DFT results

We ran DFT-r2SCAN on chalcopyrite BeSiN2 (2.5 GPa) and found that its lowest ω_opt(Γ) (< 0 if imaginary) is 457.8 cm^-1, its Tr(κL)/3 at room temperature is 183.3 W/(m·K), its in-plane (⊥ c) lattice thermal conductivity at room temperature is 172.5 W/(m·K), its c-axis lattice thermal conductivity at room temperature is 204.9 W/(m·K) and its direction-averaged lattice contribution to the thermal conductivity at room temperature with every element isotopically pure is 192.1 W/(m·K). When Pt2Nb [Immm] (+3% shear, axes [100] and [001]) is calculated with BLYP, the D(E) averaged from about 0.2 eV below to about 0.2 eV above EF is 0.641 states/eV per atom, the Fermi-surface average of vF is 5.567 10⁵ m/s, the strain energy per atom is 2.966 meV atom⁻¹ and the shear stress τ is 1.846 GPa. We ran MACE-MPA-0 (machine-learned potential) on NbFe4Au [F-43m] (remark: without LO-TO splitting) and found that its highest phonon wavenumber at q = 0 (without LO–TO splitting) is 219 cm^-1. We ran DFT-HSE06 on wurtzite ZnS (-3% strain applied along the [1-100] axis) and found that its calculated direct band gap is 3.367 eV. As measured, unstrained ZnS (2H, P63mc) has a band gap of 3.91 eV (2 K, gap at Gamma). When SnHg4Se3Te2 [R3m] is calculated with PET-OMAD-S (machine-learned potential), the lowest ω_opt(Γ) (< 0 if imaginary) is -29.03 cm^-1. We ran PBEsol+SOC on ScTiMn4 [F-43m] (-3% biaxial strain in the (111) plane) and found that its D(E) averaged from about 0.2 eV below to about 0.2 eV above EF is 1.189 states/eV per atom, its highest spin moment of any atom is 0.966 Bohr magnetons and its magnitude of the largest atomic orbital magnetic moment is 0.013 Bohr magnetons. We ran DFT-HSE06 on CaSnSe2 [R-3m] and found that its calculated bandgap energy is 1.4 eV. When Pd2Ag2Zn [I4/mmm] is calculated with r2SCAN-L, the atomic volume is 16 A^3/atom. When SnGeSe4 [I-4] is calculated with DFT-PBEsol, the atomic volume is 29 A^3/atom. We ran DFT-PBEsol on Cu3SbS4 [P-43m] and found that its enthalpy of formation is -0.3 eV per atom. In the lab, Cu3SbS4 (I-42m) shows a formation enthalpy of -248 kJ/mol (powder, 298 K, EMF). When GeSi2 [Imma] (-1% strain applied along the [010] axis) is calculated with DFT-r2SCAN, the maximum first-shell bond length around germanium is 2.433 Å and the average transverse strain is 0.192 %. We ran DFT-r2SCAN on Ta2O5 [Pmmn] (-1.5% uniaxial strain along [010]) (remark: without LO-TO splitting) and found that its highest phonon wavenumber at q = 0 (without LO–TO splitting) is 1029 cm^-1.